Calculations on monoclinic Nb1 O6 Ti1 Y1 (P21/c) with DFT (r2SCAN) yield a calculated VBM–CBM gap of 3.77 eV. With DFT (r2SCAN), we obtain for rhombohedral C2 Hf1 Nb2 (R3m) an E_f of -0.74 eV/atom. Calculations on trigonal Al2 Ge2 La1 (P-3m1) with DFT (r2SCAN) yield a theoretical density of 5.00 g/cm^3, a signed distance to the hull of all other phases (positive above) of -34 meV/atom, a cohesion energy of 4.33 eV/atom and a DOS at E_F of 0.35 per eV per atom. Calculations on Lu4Zr3O12 (P-1) with DFT (r2SCAN) yield an E_f of -3.82 eV/atom. With r²SCAN+rVV10, we obtain for CaYAlO4 (I4mm) a magnetic moment of 0.00 μ_B/atom. Calculations on MgV11Ga8C4 (C2) (no spin) with DFT (r2SCAN) yield a theoretical density of 6.74 g/cm^3, a cohesion energy of 4.81 eV/atom and a DOS at E_F of 0.536 per eV per atom. Calculations on hexagonal Dy1 Pb1 Pd1 (P-62m) with DFT (r2SCAN) yield a bulk modulus K of 94 GPa. When CdGa2O4 (Fd-3m) is measured, the band gap is 3.5 eV (powder, diffuse reflectance) and the density is 6.62 g/cm³ (spinel, X-ray density). Calculations on CdGa2O4 spinel with hybrid DFT (HSE06) yield a calculated direct gap E_g^dir of 3.51 eV, a calculated energy gap including spin-orbit interaction of 3.40 eV, a theoretical density of 6.57 g/cm^3 and a signed distance to the hull of all other phases (positive above) of -5 meV/atom. Calculations on monoclinic Ca2 Co1 Ni1 O12 Si4(110) surface (C2) with r²SCAN+U (remark: with the H2O split) yield an energy change upon H2O adsorption on a metal or metalloid ion of -1.37 eV and a ΔΔE_ads(H2O − NH3) at a metal/metalloid ion site of -0.10 eV. Calculations on Cu3Ni4SnV16O48 (C2) with hybrid DFT (HSE06) (remark: the magnetic order is undecided) yield a magnetic moment of 0.12 μ_B/atom. Calculations on tetragonal Nb1 O8 Rb3 (I-42m) with hybrid DFT (HSE06) yield a calculated VBM–CBM gap of 4.64 eV. With DFT (r2SCAN), we obtain for monoclinic Ni1 S4 Tb5 (C2/m) a bulk modulus K of 87 GPa. With DFT (r2SCAN), we obtain for a neutral O vacancy in ScGa(BO3)2 (R-3) a vacancy-induced change in total magnetic moment of 0.00 μ_B. With hybrid DFT (HSE06), we obtain for tetragonal Ag1 Cd1 Ga1 Se3 (I-42d) a magnetic moment of 0.00 μ_B/atom. Calculations on cubic Fe2 Ga1 Ir1 (F-43m) with DFT (r2SCAN) yield a V/N of 13.0 A^3/atom. With DFT (r2SCAN), we obtain for a F interstitial defect (F_i) in tetragonal B2 Co9 Si4 (I-42m) (remark: with the framework broken) an E_bind (single F interstitial) of 0.69 eV. Calculations on ε1-Cu3Ge (Pmmn) with r²SCAN+rVV10 yield a magnetic moment of 0.00 μ_B/atom. Calculations on LuIrSi (Pnma) with DFT (r2SCAN) yield a magnetic moment of 0.00 μ_B/atom. Calculations on the (131) surface of LiAg4Sb (Cmmm) with DFT (r2SCAN) yield a surface energy per unit area of 0.65 J/m^2. With hybrid DFT (HSE06), we obtain for orthorhombic F4 Nb8 O28 Sb1 Ta3 (Cmmm) a magnetic moment of 0.00 μ_B/atom. With DFT (r2SCAN), we obtain for trigonal As2 Ca1 Ni2 Zr1 (P-3m1) an E_f of -0.97 eV/atom. Calculations on L12 CoPt3(111) surface with DFT (r2SCAN) (remark: on (111), S next to Co and Pt, H to Pt) yield a r2SCAN energy of H2S fragments coadsorbed on neighboring sites of -1.24 eV. Calculations on the (210) surface of Sc2Zn2In (P4/mbm) with DFT (r2SCAN) yield a surface energy per unit area of 1.39 J/m^2. Calculations on Ti4GaAlN2 (P-6m2) with hybrid DFT (HSE06) yield a calculated VBM–CBM gap of 0.00 eV.